Computed values

In the lab, unstrained NaBr (NaCl structure, Fm-3m) shows a band gap of 7.5 eV. According to GW (G0W0 from LDA), rock-salt sodium bromide (+2.4% biaxial strain in (001), no Poisson relaxation) has a calculated minimum direct band gap of 6.357 eV.
At the LDA level, trigonal Ga4Se3S (space group P3m1) shows a calculated minimum direct band gap of 0.787 eV.
According to PW91, PbSnSTe (space group R3m) (+2.4% biaxial strain in the (0001) plane, other dimensions held) has a calculated minimum direct band gap of 0.170 eV.
According to PBE, trigonal Zn2SSe (space group P3m1) (uniaxially strained by +3% along [11-20]) has a calculated minimum direct band gap of 1.299 eV.
At the WC level, trigonal Cd5ZnTe6 (space group P3m1) ((11-20) in-plane biaxial strain of +2.25%) shows a calculated minimum direct band gap of 0.490 eV.
According to HSE06@PBE, cubic TlMgLaMoO6 (space group F-43m) (fixed KMgLaMoO6 cell) has a calculated minimum direct band gap of 2.846 eV.
According to PBE0@PBE, Al3P2As (space group P3m1) (+2.4% biaxial strain in the (0001) plane) has a calculated minimum direct band gap of 3.451 eV.
According to HSE06@PBE, trigonal zirconium disulphide (space group P-3m1) has a calculated minimum direct band gap of 2.569 eV.
According to HSEsol, cubic Mg4HfN4 (space group P-43m) has a calculated minimum direct band gap of 3.773 eV.
According to LDA, orthorhombic lead zirconate titanate 50/50 (space group Pmm2) (remark: doubtful: the cell's symmetry or starting geometry may have kept it from a lower structure) has a calculated minimum direct band gap of 2.252 eV.
At the GW (G0W0 from PBE) level, trigonal BeZnSe2 (space group P3m1) shows a calculated minimum direct band gap of 3.314 eV.
At the HSE06@PBE level, tetragonal K3Ta2NbO9 (space group P4/mmm) ((110) in-plane biaxial strain of +1%) shows a calculated minimum direct band gap of 4.067 eV.
At the PBE0@PBE level, a sheet of BaBi2Te4 shows a calculated minimum direct band gap of 2.453 eV.
At the LDA level, tetragonal CaH2GeO4 (space group I-42d) (under an applied pressure of 3 GPa) shows a calculated minimum direct band gap of 4.311 eV.
In the lab, unstrained Bi2Te1.5S1.5 (alloy, R-3m) shows a band gap of 0.2 eV (ARPES at 10-80 K). At the PBE0 level, rhombohedral Bi4S3Te3 (space group R3m) ((0001) in-plane biaxial strain of +1%) shows a calculated minimum direct band gap of 1.103 eV.
At the PBEsol level, orthorhombic CdZnGeO4 (space group Imma) ((010) in-plane biaxial strain of +0.5%) shows a calculated minimum direct band gap of 0.924 eV.